First-principles data

crystal	space group	case	method	remark	result	experimental value
Ba2H3NO6	P-62m	+1% uniaxial strain along [0001]	DFT (PBEsol)	-	atomic volume 13 A^3/atom	unstrained Ba2H3NO6 (P-62m): volume 13.09 Å³/atom (150 K, diffraction)
cubic CoZrF6	-	-	DFT (LDA)	-	net spin moment 0.4 μB/atom	-
wurtzite MgO	P63mc	+3% biaxial strain in the (11-20) plane	PET-OMat-S (machine-learned potential)	-	energy relative to the unstrained structure 11.82 meV atom⁻¹; average in-plane stress (tensile positive) 5.349 GPa	-
zirconium titanium oxide ZrTiO4	No. 119	+3% strain along the [001] axis, no transverse cell relaxation	HSEsol	-	calculated band gap E_g 3.6 eV	unstrained ZrTiO4 (alloy, Pbcn): band gap 3.65 eV (diffuse reflectance at room temperature)
intermetallic CoAg	No. 187	moments aligned ferromagnetically	SCAN	-	atomic volume 14 A^3/atom	-
sodium nickel oxide NaNiO2	No. 14	biaxial ε_∥ = +3%, (001) plane	DFT (PBEsol)	-	maximum site-projected spin moment 0.702 μ_B; energy relative to the unstrained structure 10.04 meV atom⁻¹; average in-plane stress (tensile positive) 5.585 GPa	unstrained NaNiO2 (monoclinic Jahn-Teller distorted layered structure, C2/m): ordered moment 1 μB (powder, for Ni, neutron diffraction)
hcp Hf	-	-	DFT (PBEsol)	doubtful	average v_F 3.507 10⁵ m/s	-
scandium niobium oxide ScNbO4	No. 65	biaxial ε_∥ = -2.4%, (010) plane	MACE-MPA-0 (machine-learned potential)	-	energy relative to the unstrained structure 24.26 meV atom⁻¹; average in-plane stress (tensile positive) -13.83 GPa	-
niobium phosphide NbP	No. 109	-	MACE-MPA-0 (machine-learned potential)	without LO-TO splitting	highest optical phonon frequency at Γ 280 1/cm	highest zone-centre phonon 389.2 cm⁻¹ (non-centrosymmetric body-centred tetragonal (NbAs type), single crystal, 300 K, polarized micro-Raman)
intermetallic La2Ag2ZnSn	No. 7	-	DFT (r2SCAN)	-	density of states within about 0.4 eV of the Fermi energy 0.653 states/eV per atom	-
CuInCr4S8	F-43m	-	DFT (LDA)	doubtful	density of states within about 0.4 eV of the Fermi energy 0.176 states/eV per atom; spin polarisation near the Fermi level 34.89 %	-
bismuth sulfide Bi2S3	No. 166	-	PET-OMat-S+D3(BJ) (machine-learned potential)	-	B_0 36 GPa	Bi2S3 (Pnma): bulk modulus 38.9 GPa (powder, pressure-volume equation of state)
zirconium nickel phosphide ZrNiP	No. 189	-	SevenNet-l3i5 (machine-learned potential)	-	B_0 176 GPa	-
GeSi11	P3m1	on the lattice of SnSi11	SevenNet-l3i5 (machine-learned potential)	-	elastic stiffness constant C44 42.66 GPa; Poisson's ratio (Voigt–Reuss–Hill average) 0.239; longitudinal sound speed in the polycrystalline material 7.448 km s⁻¹; polycrystalline shear wave velocity 4.364 km s⁻¹; Debye temperature from elastic constants 517.8 K	-
Ge5SiN8	No. 166	-	PET-OMat-S+D3(BJ) (machine-learned potential)	-	min. optical phonon freq. at Γ (imag. as negative) 150.6 1/cm	-
barium copper telluride Ba2CuTe3	No. 174	-	DFT (LDA)	doubtful: it includes the strain energy of another functional's geometry	E_form -0.7 eV per atom	-